First-principles data

Formula	Symmetry	Case	observed	Theory	Average volume per atom [Å³/atom]
InCuFe2Se4	I-42m	-	-	DFT-PBEsol	22.2
Pd2AlSn	P21/c	-	-	r2SCAN+D3(BJ)-ATM	17.2
tetragonal FeCo5Al4	P4/mmm	at 5 GPa	-	DFT-PBEsol	11.0
epsilon-Bi2O3	-	+2% uniaxial strain along [100]	unstrained Bi2O3 (Pccn): volume 17.62 Å³/atom (293 K, diffraction)	DFT-PBEsol	17.8
monoclinic Ti3Co7	C2/m	at 5 GPa	-	MEAM (force field)	11.6
La4GePTe2	Imma	Imma order with 46% unlike pairs	-	DFT-r2SCAN	31.9
rhombohedral HfZr7C4As	R3m	-	-	DFT-r2SCAN	17.7
trigonal In2Al4N5P	P3m1	-	-	r2SCAN+D4	13.4
FeNiF6	R-3	-	-	MS-PBEl	12.8
Mg4SSe3	Amm2	-	-	DFT-r2SCAN	25.2
rhombohedral Bi3SbSeTe5	R3m	+2% biaxial strain in the (0001) plane	-	rev-vdW-DF2	33.7
rhombohedral Al4ZrTi2O12	R-3	-	-	rigid-ion Morse (force field)	9.7
CaAu2GeS2Se2	C2	+2.4% biaxial strain in the (100) plane	-	HSE06+D3	25.5
orthorhombic HgZn2Te3	Imm2	-	-	AM05	31.4
cubic PuRu2	Fd-3m	-	volume 17.38 Å³/atom (diffraction)	SOGGA	16.6
orthorhombic Nb5Pb	Cmmm	-	-	DFT-PBEsol	18.4